{"compound": "tetragonal NbO2 (niobium dioxide)", "space_group": "No. 141", "system": "-1.5% equibiaxial strain in (110), other strain components zero", "method": "r2SCAN meta-GGA", "mean distance to the nearest neighbour [Å]": 1.992, "shortest distance from Nb to its first shell of neighbours [Å]": 1.992, "longest distance from Nb to its first shell of neighbours [Å]": 2.139}
{"compound": "monoclinic Pt2SSeTe2", "space_group": "No. 6", "method": "rev-vdW-DF2", "lattice constant a [Å]": 4.979, "lattice constant b [Å]": 3.902, "lattice constant c [Å]": 6.756, "density [g/cm³]": 9.568, "mean distance to the nearest neighbour [Å]": 2.571, "β of the conventional cell [°]": 90.16}
{"compound": "cubic LiAg", "space_group": "No. 221", "system": "same cell size and shape as MgAg", "method": "AM05", "density of states within about 0.2 eV of the Fermi level [states/eV per atom]": 0.297, "elastic constant C12 [GPa]": 19.76}
{"compound": "orthorhombic NbTaSi2", "space_group": "No. 25", "method": "DFT (PBE)", "remark": "doubtful: it includes the strain energy of another functional's geometry", "formation energy [eV/atom]": -0.3}
{"compound": "wurtzite aluminum nitride", "space_group": "No. 186", "method": "AM05", "calculated band gap [eV]": 4.0, "observed": "band gap 6.2 eV (2H, 300 K)"}
{"compound": "cubic MnFeTi4O8", "space_group": "No. 216", "system": "under biaxial strain of +2% in the (001) plane", "method": "DFT (PBE)", "density of states within about 0.4 eV of the Fermi level [states/eV per atom]": 0.602, "spin polarisation near the Fermi level [%]": -52.40, "largest spin moment on one atom [μB]": 4.017}
{"compound": "tetragonal Pb2HfSnO6", "space_group": "No. 123", "method": "DFT-LDA", "remark": "doubtful: it includes the strain energy of another functional's geometry", "formation energy [eV/atom]": -2.3}
{"compound": "tetragonal BiSb (bismuth antimonide)", "space_group": "No. 123", "method": "PET-OMat-S (machine-learned potential)", "formation energy [eV/atom]": 0.1}
{"compound": "monoclinic AlGaPSb", "space_group": "No. 6", "method": "DFT (PBEsol)", "formation energy [eV/atom]": -0.3}
{"compound": "monoclinic CoMnV2O7", "space_group": "No. 5", "method": "rev-vdW-DF2", "calculated band gap [eV]": 0.0}
{"compound": "trigonal HfSi3C2Ge2", "space_group": "No. 156", "method": "rev-vdW-DF2", "formation energy [eV/atom]": 0.1}
{"compound": "tetragonal Ruddlesden-Popper Sr3Hf2O7", "method": "PET-MAD-S 1.6 (machine-learned potential)", "volume [Å³/atom]": 15}
{"compound": "orthorhombic BaSrTi2O6 (BST50)", "space_group": "No. 44", "method": "DFT (PBEsol)", "formation energy [eV/atom]": -3.2}
{"compound": "BaTiO3", "space_group": "Amm2", "method": "DFT (PBEsol)", "mean electron effective mass [m_e]": 0.70, "observed": "BaTiO3 (P4mm): electron mass 6.5 m_e (n-type)"}
{"compound": "ilmenite CdSnO3", "space_group": "R-3", "method": "DFT (PBE)", "calculated smallest direct gap [eV]": 0.878, "observed": "band gap 3.07 eV (ilmenite)"}
{"compound": "Tl12NFBr8", "space_group": "P4/m", "method": "r2SCAN meta-GGA", "remark": "doubtful: it includes the strain energy of another functional's geometry", "formation energy [eV/atom]": -0.8}
{"compound": "rhombohedral RbLiTaNbO6", "space_group": "No. 160", "method": "r2SCAN meta-GGA", "mean electron effective mass [m_e]": 0.87}
{"compound": "tetragonal KAgO", "space_group": "No. 139", "system": "shear strain of +3% between the [110] and [001] directions", "method": "r2SCAN meta-GGA", "mean distance to the nearest neighbour [Å]": 2.261, "shortest distance from Ag to its first shell of neighbours [Å]": 2.052, "longest distance from Ag to its first shell of neighbours [Å]": 2.052}
{"compound": "Na2MnCl4", "space_group": "Pbam", "system": "+1.5% uniaxial strain along [001]", "method": "DFT (PBE)", "remark": "doubtful", "mean electron effective mass [m_e]": 2.98}
{"compound": "monoclinic Si3C2", "space_group": "No. 8", "system": "+1.6% [010] uniaxial strain", "method": "DFT (PBEsol)", "density of states within about 0.2 eV of the Fermi level [states/eV per atom]": 0.153}
{"compound": "tetragonal MnFe2Co3", "space_group": "No. 123", "method": "PET-OMat-S (machine-learned potential)", "elastic constant C44 [GPa]": 112.8}
{"compound": "tetragonal AlB3N4", "space_group": "No. 115", "system": "under biaxial strain of -3% in the (110) plane", "method": "r2SCAN meta-GGA", "volume [Å³/atom]": 7}
{"compound": "trigonal Si2CGe", "space_group": "No. 156", "system": "-3.6% [0001] uniaxial strain", "method": "r2SCAN meta-GGA", "volume [Å³/atom]": 15}
{"compound": "orthorhombic CdCoF4", "space_group": "No. 65", "system": "shear strain of +3% between the [001] and [100] directions", "method": "DFT (PBE)", "largest spin moment on one atom [μB]": 2.853}
{"compound": "tetragonal MnPdNi6", "space_group": "No. 123", "method": "MACE-MPA-0 (machine-learned potential)", "remark": "without LO-TO splitting", "highest zone-center phonon frequency [cm-1]": 243}
{"compound": "Mg3Cd4HgSe8", "space_group": "Pm", "system": "-2% biaxial strain in the (010) plane", "method": "SevenNet-0 (machine-learned potential)", "volume [Å³/atom]": 28}
{"compound": "beta-cobalt", "method": "DFT (PBEsol)", "volume [Å³/atom]": 11, "observed": "volume 11.13 Å³/atom (diffraction)"}
{"compound": "tetragonal Tl2Pb2CuO6", "space_group": "No. 139", "method": "SevenNet-l3i5 (machine-learned potential)", "volume [Å³/atom]": 16}
{"compound": "beta-gallium selenide", "method": "PET-OMAD-S+D3(BJ) (machine-learned potential)", "shear modulus (Hill average) [GPa]": 22.17, "Young's modulus (Hill average) [GPa]": 55.95, "energy relative to the P-6m2 structure [meV/atom]": 0.98}
{"compound": "monoclinic GeSi5N8", "space_group": "No. 6", "system": "under biaxial strain of -2.25% in the (100) plane", "method": "DFT-LDA", "lattice constant a [Å]": 7.698, "lattice constant b [Å]": 2.858, "lattice constant c [Å]": 7.491, "density [g/cm³]": 3.738, "mean distance to the nearest neighbour [Å]": 1.718, "shortest distance from Ge to its first shell of neighbours [Å]": 1.768}
{"compound": "clinopyroxene magnesium metagermanate", "space_group": "No. 15", "system": "+3% [001] uniaxial strain", "method": "rigid-ion Morse (force field)", "energy relative to the unstrained cell [meV/atom]": -3.441, "uniaxial stress, positive in tension [GPa]": -1.980}
{"compound": "FeCo2Ni", "space_group": "P2/m", "method": "EAM (force field)", "lowest optical phonon at the zone centre (negative if imaginary) [cm⁻¹]": 112.7}